Calculated properties

r2SCAN run on rock-salt BaSe in Fm-3m, at 1 GPa (remark: without LO-TO splitting) finished: highest zone-center phonon frequency = 114 cm⁻¹ [expt.: BaSe (Fm-3m) at ambient pressure: highest zone-centre phonon = 100 cm⁻¹ (infrared reflection TO mode)]
SevenNet-0 (machine-learned potential) run on Cu-Pt compound Cu5Pt3 in P-6m2 (remark: without LO-TO splitting) finished: highest zone-center phonon frequency = 257 cm⁻¹
MACE-MPA-0 (machine-learned potential) run on Hg-Cd compound Hg2Cd in I4/mmm (remark: doubtful: it relaxed to a cell whose proportions differ from the given one's by over 8%; without LO-TO splitting) finished: highest zone-center phonon frequency = 72 cm⁻¹
PBE+D3(BJ) run on ordered W0.5Mo0.5SSe in P-6m2, +3% biaxial strain in the (0001) plane, other dimensions held (remark: without LO-TO splitting) finished: highest zone-center phonon frequency = 438 cm⁻¹